First-principles data

AsClRa2 in R-3m by r²SCAN+rVV10 => computed smallest direct band-gap energy Eg,dir 1.35 eV
ordered MoSe1.5S0.5 in P-6m2 by r²SCAN, of the electrons alone, at long wavelengths => n_max − n_min 1.665, RI 3.310
AlNiSi in P4/nmm by r2SCAN => density 4.56 g/cm3, cohesive energy 4.78 eV/atom, D(EF) 0.306 per eV per atom
BeCd2O7Si2 in P-42_1m by an optimally tuned hybrid with spin-orbit coupling => computed VBM–CBM gap 5.6 eV
Sr2N (distrontium nitride) in R-3m by r²SCAN, from the optical spectrum => intraband plasma frequency 2.61 eV
InGaBr4 in Pnna by HSE06 => computed smallest direct band-gap energy Eg,dir 3.24 eV
Ag2Si2Yb in I4/mmm by r2SCAN => density 8.02 g/cm3, formation energy ΔEcp relative to the most competing phases -4 meV per atom, cohesive energy 3.78 eV/atom, D(EF) 0.46 per eV per atom
Cs2Au2Cl5 in P-1 by r2SCAN => majority-minus-minority spin polarisation of the current 0.0 %, lowest Drude plasma frequency in any crystal direction 0.02 eV, highest plasma energy ħω_p calculated with r2SCAN 3.63 eV, electron mean free path–resistivity product λρ_0 114.0 10⁻¹⁶ Ω m², best-axis ρλ product 38.0 10⁻¹⁶ Ω m², √⟨v_F²⟩ 10.25 10⁵ m/s
TiGeSb in P4/nmm by r2SCAN => magnetic moment 0.0 μB per atom
KBaNbO4 in Cm by DD-r²SCANH with spin-orbit coupling => computed VBM–CBM gap 4.3 eV
Na2LiNbS4 in I-4 by r²SCAN+rVV10 => magnetic moment 0.0 μB per atom
In2S3 in R3m by optB86b-vdW => density 4.50 g/cm3, formation energy ΔEcp relative to the most competing phases 15 meV per atom; vs lab value: In2S3 (β, I41/amd): density = 4.613 g/cm³ (single crystal)
MgO2Ti in R3m, temperature: 300 by r2SCAN => r2SCAN-BTE phonon thermal conductivity at 300 K, maximised over all directions 52.20 W m⁻¹ K⁻¹, κ_lat along the lowest-conductivity axis (T = 300 K, BTE, r²SCAN) 28.33 W m⁻¹ K⁻¹, anisotropy factor κ_lat(max)/κ_lat(min) at T = 300 K from the BTE with the r2SCAN meta-GGA 1.84, κL (avg., isotopically pure, 300 K, r2SCAN-BTE) 52.69 W m⁻¹ K⁻¹, mean relative phonon linewidth at 300 K (BTE, r2SCAN) 0.4 %, mean free path above which phonons carry half of the heat at 300 K (Boltzmann transport, r²SCAN) 33.9 nm
Na2MnSbCl in P4/nmm by r²SCAN+rVV10 => conduction-band density of states effective mass 4.82 m₀, electron effective mass in the lightest direction 1.73 m₀, energy separation to the next conduction band at the CBM 0.00 eV, hole density-of-states effective mass 3.26 m₀, minimum eigenvalue of the hole effective-mass tensor 0.32 m₀, vertical energy spacing from the valence band edge to the next band below 0.00 eV
Ca4IrN3 in P2_1/m by r2SCAN => magnetic moment 0.0 μB per atom
CCa2N3Ni in Pmmm by r²SCAN+rVV10, from the Fermi surface => mean free-carrier plasma frequency ωpl 3.15 eV
As2HgO6 in P-31m by r2SCAN => hole effective mass in the heaviest direction 1.33 m₀, vertical energy spacing from the valence band edge to the next band below 0.04 eV, minimum CB to CB+1 separation ΔE_min around the CBM 3.98 eV, smallest separation ΔE_min to the next band for near-edge hole states 0.00 eV, energy of the lowest opposite-spin conduction state above the conduction band minimum 0.00 eV, depth of the highest opposite-spin valence state below the valence band maximum 0.00 eV
AgO in P4/mbm by r2SCAN => formation enthalpy -0.1 eV/atom; vs lab value: AgO (P21/c): formation enthalpy = -12 kJ/mol (at 298 K)
calcite-type gallium orthoborate by r2SCAN => hole effective mass in the heaviest direction 3.39 m₀, vertical energy spacing from the valence band edge to the next band below 0.00 eV, minimum CB to CB+1 separation ΔE_min around the CBM 2.19 eV, smallest separation ΔE_min to the next band for near-edge hole states 0.00 eV, energy of the lowest opposite-spin conduction state above the conduction band minimum 0.00 eV, depth of the highest opposite-spin valence state below the valence band maximum 0.00 eV
BaP2Sn2 in R-3m by r2SCAN => density 5.20 g/cm3, formation energy ΔEcp relative to the most competing phases 25 meV per atom, cohesive energy 3.65 eV/atom
GeHScV in I4/mmm by r2SCAN => formation enthalpy -0.6 eV/atom
HfRhZr in Fmmm by r2SCAN => magnetic moment 0.0 μB per atom
Li2MoO4 in Pmn21 by r²SCAN+rVV10 => V/N 13 Å3/atom; vs lab value: Li2MoO4 (R-3): volume = 13.49 Å³/atom (150 K, diffraction)
ordered In0.5Ga0.5Se in R3m by r²SCAN+rVV10 => formation enthalpy -0.6 eV/atom